Simulation summary

We ran r2SCAN+D4, with independent particles on C3Nb2S2Ta2 (space group No. 166) and found that its film k at 248 nm is 1.93 and its Re(ñ) of the film at 248 nm is 2.80. We ran r2SCAN, for the best-conducting or the mean polarisation on Co2FeSi6 (space group No. 139) (remark: above a zero of ε1 at 2.14 eV that is too damped to count) and found that its lowest plasmon energy (best-conducting or mean polarization) is 20.94 eV. When BCsSe2 (space group No. 167) (temperature: 300) is calculated with Boltzmann equation in r2SCAN, the mean relative phonon linewidth at 300 K (r2SCAN) is 37.0 %. We ran AMSET without the carriers' screening of phonons (r2SCAN's bands fitted to HSE06's, with spin-orbit coupling) on SiS (silicon(II) sulfide) (space group No. 36) and found that its POP share of the total hole scattering rate at 900 K (pure crystal) is 94 %, its AMSET p-type PF_best/PF_worst at 900 K and the optimal doping for the best axis is 8.2, its (S²σ)_max for hole doping along the highest-PF axis (AMSET, T = 900 K) is 26.2 μW/(cm K²), its p-type conductivity at p = 10¹⁹ cm⁻³ and 900 K (AMSET) is 26 S/cm and its hole drift mobility μ computed using AMSET at a carrier density of 10¹⁹ cm⁻³ and 900 K is 16 cm² V⁻¹ s⁻¹. When a (11-20)-oriented Al2GaKP4Sn surface (space group No. 156) is calculated with r2SCAN+rVV10, the specific surface energy is 0.9 J/m². We ran DFT-r2SCAN on Ag4AsClSe4 (space group No. 85) and found that its enthalpy of formation is -0.2 eV per atom. When a (3-1-21)-oriented Cd3InMg3 surface (space group No. 146) is calculated with DFT-r2SCAN, the specific surface energy is 0.5 J/m². We ran Boltzmann equation in r2SCAN on behierite (tantalum orthoborate) (temperature: 300) and found that its directionally averaged lattice thermal conductivity κ_L at 300 K from the r2SCAN phonon BTE is 46.13 W/mK, its κ_lat along the lowest-conductivity axis (T = 300 K, BTE, r²SCAN) is 43.20 W/mK, its r2SCAN Boltzmann-transport lattice thermal conductivity anisotropy (highest/lowest direction) at 300 K is 1.20, its average phonon broadening relative to mode frequency at 300 K from the BTE with the r2SCAN functional is 0.65 % and its proportion of κ_L due to wave-like phonon tunnelling at 300 K (Boltzmann equation, r2SCAN) is 0.99 %. We ran DFT-r2SCAN on AuBa6Ir (space group No. 146) and found that its enthalpy of formation is -0.4 eV per atom. We ran DFT-r2SCAN on a (100)-oriented C3NNb4 surface (space group No. 221) and found that its specific surface energy is 1.5 J/m². When AlGaN2 (space group No. 26) (carriers: holes) is calculated with a thermal average over PBEsol's bands (fitted to HSE06's, with spin-orbit coupling), the conductivity effective mass of holes from the HSE06 band structure is 1.759 mₑ. When LiNaS3ScSeY (space group No. 160) is calculated with DFT-r2SCAN, the mean atomic volume is 21 A^3/atom. When La4O (space group Pm-3m) is calculated with r2SCAN+rVV10, with independent particles, the film k at 193 nm is 1.27 and the Re(ñ) of the film at 193 nm is 0.80. When SiO2 (silicon(IV) oxide) (space group No. 72) is calculated with DFT-HSE06, the calculated direct band gap is 7.82 eV. Measurements on SiO2 (P42/mnm) find an optical gap of 8.75 eV (single crystal, 290 K, optical absorption threshold). When As3GeInZn (space group No. 20) is calculated with r2SCAN+rVV10, the net spin moment is 0.0 μB per atom. We ran DFT-r2SCAN on La3Pt4 (space group R-3) and found that its mean atomic volume is 23 A^3/atom.